Computed values

Calculations on MnPt4Co5 [#83] with SevenNet-0 (machine-learned potential) (remark: without LO-TO splitting) yield a top optical phonon of 188 cm-1.

With PBEsol, we obtain for UNi2In [Fm-3m] (+2.4% biaxial strain in the (001) plane) (remark: without LO-TO splitting) a top optical phonon of 166 cm-1.

Calculations on a two-dimensional (2D) nanosheet of ordered BiOCl0.5Br0.5 with r2SCAN (remark: without LO-TO splitting) yield a top optical phonon of 535 cm-1.

Calculations on TiNb2Ge2 [#127] with PET-OMat-S (machine-learned potential) (remark: without LO-TO splitting) yield a top optical phonon of 309 cm-1.

Calculations on InAs [#186] (in the InSb lattice) with LDA (remark: without LO-TO splitting) yield a top optical phonon of 169 cm-1. Experimentally, unstrained InAs (F-43m) has a highest zone-centre phonon of 214.8 cm⁻¹.

Calculations on MoGaF6 [#225] with MACE-MPA-0 (machine-learned potential) (remark: without LO-TO splitting) yield a top optical phonon of 645 cm-1.

With MACE-MPA-0 (machine-learned potential), we obtain for V3SnO8 [#3] (remark: without LO-TO splitting) a top optical phonon of 697 cm-1.

With SevenNet-l3i5 (machine-learned potential), we obtain for Sr2ReCdO6 [#225] (remark: without LO-TO splitting) a top optical phonon of 807 cm-1.